FeCoMn2 [F-43m] | LDA (VWN) | calculated electronic band gap: 0.00 eV
NaYF4(11-20) slab [R-3m], 5.7-Å-thick slab | HSEsol | calculated electronic band gap: 7.98 eV
Cu2BrI [P3m1] | LAK | calculated electronic band gap: 1.35 eV
BiSb3Te6 [Cm], sheet, 2 layers | PBEsol+D3 | calculated electronic band gap: 0.45 eV [lab value: bulk BiSb3Te6 (alloy, R-3m): band gap 0.17 eV (FTIR absorption edge)]